DFT results

Task: estimate the HISS result for the corundum-type V₂O₃ (101̄1) surface (6.0 Å film).
Answer: computed energy band gap 2.19 eV
When bulk V2O3 (C2/c) is measured, the band gap is 0.6 eV (at an unstated temperature).

Q: What does DFT (LDA) give for Li3AgLu4Te8 (P-3m1)?
A: The computed energy band gap is 0.73 eV.

Q: What does DFT-HSE06 give for the rhombohedral Pd₆Ba₂GeAs (112̄0) surface (R3̄m) (10.0 Å film)?
A: The computed energy band gap is 0.00 eV.

Task: estimate the r2SCAN+rVV10 result for the cubic Al₂Sc₆O (111) surface (Fm3̄m) (15.2 Å film).
Answer: computed energy band gap 0.00 eV

Task: estimate the DFT-PBEsol result for orthorhombic CrTl₂FCl₃ (Immm).
Answer: computed energy band gap 0.00 eV

Q: What does DFT-HSE06 give for monoclinic CdCu₂GeS₃Se (Cm)?
A: The computed energy band gap is 1.46 eV.

Task: estimate the HISS result for hexagonal NiCsBr₃ (P6₃/mmc).
Answer: computed energy band gap 4.17 eV

Task: estimate the HISS result for the trigonal Zn₂LaSrSi₂ (112̄0) surface (P3̄m1) (8.4 Å film).
Answer: computed energy band gap 0.00 eV

Q: What does DFT-HSE06 give for the hexagonal NiCoRu₂ (112̄0) surface (P6̄m2) (5.2 Å film)?
A: The computed energy band gap is 0.00 eV.

Q: What does DFT-HSE06 give for the tetragonal NbTi (110) surface (P4/mmm) (7.2 Å film)?
A: The computed energy band gap is 0.00 eV.

Task: estimate the HISS result for PtPd2Te6 (R-3).
Answer: computed energy band gap 0.00 eV

Task: estimate the WC result for rhombohedral Ru₄WTi₃ (R3̄m).
Answer: computed energy band gap 0.00 eV

Q: What does DFT-PBEsol give for the (010) surface of Zr2NiSi2 (C2/m) (3.9 Å film)?
A: The computed energy band gap is 0.00 eV.

Q: What does HISS give for hexagonal Cr₃Nb₄ (P6/mmm)?
A: The computed energy band gap is 0.00 eV.

Q: What does MVS give for the trigonal AgScSe₂ (101̄0) surface (P3̄m1) (10.0 Å film)?
A: The computed energy band gap is 1.26 eV.

Q: What does DFT-PBEsol give for the orthorhombic Sn₄RhLa₂ (010) surface (Amm2) (4.6 Å film)?
A: The computed energy band gap is 0.00 eV.